At the DFT-PBEsol level, 15R-ZnS (R3m, no. 160) shows a V/N of 19 Å³ per atom. Experiment gives it a volume of 19.85 Å³/atom (15-layer polytype, diffraction).
According to DFT-PBE, ordered Hg$_{0.25}$Cd$_{0.75}$S$_{0.75}$Se$_{0.25}$ (P3m1, no. 156) has a V/N of 27 Å³ per atom.
At the DFT (LDA) level, SrFeO$_{2}$ (P4/mmm, no. 123) (FM ordering) shows a V/N of 12 Å³ per atom. In the lab, SrFeO2 (P4/mmm) shows a volume of 13.84 Å³/atom (diffraction).
At the MACE-MPA-0 (machine-learned potential) level, Ti$_{3}$Nb$_{2}$C$_{2}$N$_{3}$ (R3m, no. 160) ((0001) in-plane biaxial strain of +2.25%) shows a V/N of 11 Å³ per atom.